Calculated properties

We ran r²SCAN on InGaSbAs (space group #8) (at 0.5 GPa) and found that its unit cell dimension a is 14.33 Å, its b lattice parameter is 4.316 Å, its c-axis lattice parameter is 7.479 Å, its density is 5.559 g/cc, its mean distance to the closest neighbouring atom is 2.566 Å and its min. Ga–1NN distance is 2.466 Å.
We ran r²SCAN on ScTiPd6 (space group #123) (-2% biaxial strain in the (001) plane) and found that its unit cell dimension a is 3.859 Å, its c-axis lattice parameter is 8.067 Å, its density is 10.11 g/cc, its mean distance to the closest neighbouring atom is 2.729 Å, its min. Ti–1NN distance is 2.729 Å and its longest Ti bond length in the first coordination shell is 2.745 Å.
We ran GGA-PBEsol on lanthanum fluoride (LaF3) (space group #194) (+1% uniaxial strain along [0001]) and found that its unit cell dimension a is 4.115 Å, its c-axis lattice parameter is 7.355 Å, its density is 6.031 g/cc, its mean distance to the closest neighbouring atom is 2.401 Å, its min. F–1NN distance is 2.376 Å and its longest F bond length in the first coordination shell is 2.685 Å. As measured, unstrained LaF3 (P63/mmc) has a = 4.149 Å (290 K, Z=2 subcell). As measured, unstrained LaF3 (hexagonal, P-3c1) has a density of 5.9 g/cm³ (298 K).
We ran r²SCAN on Ta5Nb4 (space group I4/mmm) (-3% uniaxial strain along [001]) and found that its unit cell dimension a is 10.03 Å, its c-axis lattice parameter is 3.206 Å, its density is 13.15 g/cc, its mean distance to the closest neighbouring atom is 2.844 Å, its min. Nb–1NN distance is 2.829 Å and its longest Nb bond length in the first coordination shell is 2.869 Å.
We ran r²SCAN on ordered Ta2In0.5Ga0.5 (space group #12) (+1% biaxial strain in the (001) plane) and found that its unit cell dimension a is 9.760 Å, its b lattice parameter is 3.450 Å, its c-axis lattice parameter is 6.948 Å, its density is 13.83 g/cc, its mean distance to the closest neighbouring atom is 2.829 Å and its min. In–1NN distance is 2.936 Å.
We ran r²SCAN on In3AuO6 (space group #2) (at 2 GPa) and found that its unit cell dimension a is 3.341 Å, its b lattice parameter is 5.412 Å, its density is 8.615 g/cc, its mean distance to the closest neighbouring atom is 2.069 Å and its first-shell ⟨d⟩ at the In site is 2.195 Å.
We ran r²SCAN on In4NP2As (space group #6) (-3% biaxial strain in the (100) plane) and found that its unit cell dimension a is 6.729 Å, its b lattice parameter is 3.908 Å, its c-axis lattice parameter is 6.827 Å, its density is 5.644 g/cc, its mean distance to the closest neighbouring atom is 2.347 Å and its min. As–1NN distance is 2.575 Å.
We ran HSE on SrLa2Te2F4 (space group #139) (+2% uniaxial strain along [001]) and found that its unit cell dimension a is 4.210 Å, its c-axis lattice parameter is 21.66 Å, its density is 6.029 g/cc, its mean distance to the closest neighbouring atom is 2.719 Å, its min. La–1NN distance is 2.645 Å and its longest La bond length in the first coordination shell is 2.645 Å.
We ran r²SCAN on Mg2HfBiO6 (space group #146) (+1.2% biaxial strain in the (0001) plane) and found that its unit cell dimension a is 5.428 Å, its c-axis lattice parameter is 14.22 Å, its density is 7.306 g/cc, its mean distance to the closest neighbouring atom is 2.070 Å, its min. Bi–1NN distance is 2.217 Å and its longest Bi bond length in the first coordination shell is 2.319 Å.
When In3Ga4Sb4As3 (space group #160) (+1.2% biaxial strain in the (0001) plane) is calculated with r²SCAN, the unit cell dimension a is 4.384 Å, the c-axis lattice parameter is 74.08 Å, the density is 5.394 g/cc, the mean distance to the closest neighbouring atom is 2.612 Å, the min. In–1NN distance is 2.635 Å and the longest In bond length in the first coordination shell is 2.829 Å.
When CsRbK2Pt2Te4 (space group #5) (-1% biaxial strain in the (010) plane) is calculated with HSE, the unit cell dimension a is 9.032 Å, the b lattice parameter is 10.81 Å, the c-axis lattice parameter is 7.953 Å, the density is 5.706 g/cc, the mean distance to the closest neighbouring atom is 3.038 Å and the min. Pt–1NN distance is 2.636 Å.
When AgC4N3 (space group Ima2) (+1.6% biaxial strain in the (010) plane) is calculated with r²SCAN+D3(BJ), the unit cell dimension a is 7.967 Å, the b lattice parameter is 9.214 Å, the c-axis lattice parameter is 6.488 Å, the density is 2.761 g/cc, the mean distance to the closest neighbouring atom is 1.316 Å and the min. Ag–1NN distance is 2.135 Å. As measured, AgC4N3 (Ima2) has a = 8.008, b = 10.072, c = 6.228 Å (single crystal, 250 K, single-crystal X-ray diffraction, on the paper's own axes).
We ran r²SCAN+rVV10 on Bi3SbTe6 (space group #166) and found that its unit cell dimension a is 4.370 Å, its c-axis lattice parameter is 125.4 Å, its density is 7.274 g/cc, its mean distance to the closest neighbouring atom is 3.085 Å, its min. Bi–1NN distance is 3.060 Å and its longest Bi bond length in the first coordination shell is 3.256 Å.
We ran r²SCAN on Ba2HfMoO6 (space group #225) and found that its unit cell dimension a is 8.205 Å, its density is 7.758 g/cc and its mean distance to the closest neighbouring atom is 2.203 Å.
When CoPd2PtTe6 (space group #148) (at 1.5 GPa) is calculated with r²SCAN, the unit cell dimension a is 6.916 Å, the c-axis lattice parameter is 16.51 Å, the density is 8.979 g/cc, the mean distance to the closest neighbouring atom is 2.605 Å, the min. Co–1NN distance is 2.559 Å and the longest Co bond length in the first coordination shell is 2.559 Å.
When PbVO3 (space group #11) (spins ferromagnetic) is calculated with r²SCAN, the unit cell dimension a is 6.233 Å, the b lattice parameter is 3.811 Å, the c-axis lattice parameter is 6.519 Å, the density is 6.856 g/cc, the mean distance to the closest neighbouring atom is 1.881 Å and the interaxial angle β in the conventional cell is 106.7 °.
We ran r²SCAN on HMnOI (space group #26) (-2% biaxial strain in the (010) plane) and found that its unit cell dimension a is 3.691 Å, its b lattice parameter is 6.619 Å, its c-axis lattice parameter is 10.82 Å, its density is 4.998 g/cc, its mean distance to the closest neighbouring atom is 1.746 Å and its min. I–1NN distance is 2.800 Å.
When C2N2S4 (space group P21/c) is calculated with rVV10, the unit cell dimension a is 8.852 Å, the b lattice parameter is 7.879 Å, the c-axis lattice parameter is 10.21 Å, the density is 1.769 g/cc, the mean distance to the closest neighbouring atom is 1.516 Å and the interaxial angle β in the conventional cell is 108.0 °.
When CaGe2O5 (space group P-1) (at 3 GPa) is calculated with HSE, the unit cell dimension a is 5.383 Å, the b lattice parameter is 5.513 Å, the c-axis lattice parameter is 6.841 Å, the density is 4.935 g/cc, the mean distance to the closest neighbouring atom is 1.827 Å and the longest Ge bond length in the first coordination shell is 1.957 Å. Measurements on CaGe2O5 (P-1) find c = 6.862 Å (powder X-ray diffraction, on the paper's own axes). Measurements on CaGe2O5 (phase not stated) at ambient pressure find a density of 4.86 g/cm³.
We ran GGA-PBEsol on Mn3Ir4Ga (space group #47) (-2.4% biaxial strain in the (001) plane) (remark: doubtful) and found that its unit cell dimension a is 3.479 Å, its b lattice parameter is 3.756 Å, its c-axis lattice parameter is 7.874 Å, its density is 16.19 g/cc, its mean distance to the closest neighbouring atom is 2.560 Å and its min. Ga–1NN distance is 2.560 Å.
When ZrTa4Mo (space group #38) (-3% biaxial strain in the (010) plane) is calculated with r²SCAN, the unit cell dimension a is 4.603 Å, the b lattice parameter is 3.415 Å, the c-axis lattice parameter is 13.63 Å, the density is 14.12 g/cc, the mean distance to the closest neighbouring atom is 2.782 Å and the min. Ta–1NN distance is 2.754 Å.
We ran r²SCAN on K2Fe2AlGaH12 (space group C2) (-1.5% biaxial strain in the (001) plane) and found that its unit cell dimension a is 12.29 Å, its b lattice parameter is 7.328 Å, its c-axis lattice parameter is 4.314 Å, its density is 2.705 g/cc, its mean distance to the closest neighbouring atom is 1.694 Å and its min. Al–1NN distance is 1.776 Å.
When Cu2CdIn2Se5 (space group #8) is calculated with r²SCAN, the unit cell dimension a is 21.65 Å, the b lattice parameter is 4.162 Å, the c-axis lattice parameter is 5.855 Å, the density is 5.648 g/cc, the mean distance to the closest neighbouring atom is 2.477 Å and the interaxial angle β in the conventional cell is 105.6 °.
When Pd2Se3 (space group #166) (at 1 GPa) is calculated with r²SCAN+rVV10, the unit cell dimension a is 3.698 Å, the c-axis lattice parameter is 23.72 Å, the density is 7.977 g/cc, the mean distance to the closest neighbouring atom is 2.522 Å, the min. Pd–1NN distance is 2.485 Å and the longest Pd bond length in the first coordination shell is 2.668 Å.